Simulation summary

Within MS2, Ca3Al2Si3O12 (Ia-3d) is found to have a G_iso of 106 GPa, an isotropic Young's modulus of 264 GPa, an isotropic Poisson's ratio of 0.240, an elastic constant C11 of 320 GPa, an elastic constant C12 of 93.0 GPa and an elastic constant C13 of 93.0 GPa. In experiments on Ca3Al2Si3O12 (Ia-3d), the shear modulus is 108.9 GPa (cubic garnet, single crystal, Brillouin spectroscopy), the Poisson's ratio is 0.24 (grossular), the C11 is 321.7 GPa (grossular, garnet, single crystal, 298 K, 99 mol% grossular) and the C12 is 91 GPa (295 K, Brillouin scattering).
NaCl-type CsH was studied in vdW-DF3-opt2, where its G_iso equals 7.43 GPa, its isotropic Young's modulus equals 18.0 GPa, its isotropic Poisson's ratio equals 0.213, its elastic constant C11 equals 28.4 GPa, its elastic constant C12 equals 1.5 GPa and its elastic constant C13 equals 1.5 GPa.